Crystal & Space group & Theory & Remark & Heat of formation [eV per atom] & experiment \\
\hline
orthorhombic Hf2MgO5 & Cmcm & DFT (PBE) & - & -3.3 & - \\
C14 Mg2Sr & P63/mmc & MACE-MPA-0 (machine-learned potential) & - & -0.1 & formation enthalpy = -21.4 kJ/mol \\
rhombohedral GaCrO3 & R3c & DFT (PBEsol) & - & -1.9 & - \\
trigonal Ga3PAsSb & P3m1 & DFT (PBE) & - & -0.3 & - \\
triclinic GaAl5In6P10As2 & P1 & SCAN & doubtful: it includes the strain energy of another functional's geometry & -0.5 & - \\
monoclinic AgMo & P21/m & DFT (PBEsol) & - & 0.4 & - \\
rhombohedral SnNi2Sc2Te & R3m & DFT-LDA & doubtful: it includes the strain energy of another functional's geometry & -0.8 & - \\
tetragonal NiPtSi2 & P4mm & revPBE & doubtful: it includes the strain energy of another functional's geometry & -0.4 & - \\
tetragonal TiSnPb2O6 & I4/m & SevenNet-l3i5 (machine-learned potential) & - & -1.8 & - \\
orthorhombic GaIn2N3 & Cmc21 & PET-OMAD-S (machine-learned potential) & - & -0.2 & - \\
hexagonal Zn2CdSe3 & P63mc & MACE-MPA-0+D3(BJ) (machine-learned potential) & - & -0.6 & - \\
SnSi2O6 & C222 & DFT (PBEsol) & - & -2.3 & - \\
monoclinic ordered Sb2Se1.5Te1.5 & C2/m & PET-MAD-S 1.6+D3(BJ) (machine-learned potential) & - & -0.2 & - \\
InAlAsSb & R3m & SCAN & doubtful: it includes the strain energy of another functional's geometry & -0.3 & - \\
rhombohedral Ga2AlInO6 & R3 & DFT-LDA & - & -2.4 & - \\
monoclinic Mg2Cs2Br2ClI3 & Pm & DFT (PBEsol) & - & -1.7 & - \\
rhombohedral Al3Ba3Si2Ge & R32 & optB88-vdW & doubtful: it includes the strain energy of another functional's geometry & -0.5 & - \\
SrCaBrCl3 & R3m & rev-vdW-DF2 & - & -2.6 & - \\
monoclinic LuYSi2O7 & C2 & DFT (PBE) & - & -3.2 & - \\
cubic ordered Al0.25In0.75Sb & Pm-3m & DFT (PBEsol) & - & 0.0 & - \\
CrB-type PbBa & - & DFT (PBEsol) & - & -0.6 & formation enthalpy = -150 kJ/mol \\
orthorhombic ordered InP0.25Sb0.75 & Pmm2 & PW91 & doubtful: it includes the strain energy of another functional's geometry & -0.1 & - \\
monoclinic TiZrN2O & Cc & DFT (PBE) & - & -1.9 & - \\
ZnCr2Se4 & Fd-3m & PET-OMat-S (machine-learned potential) & - & -0.6 & - \\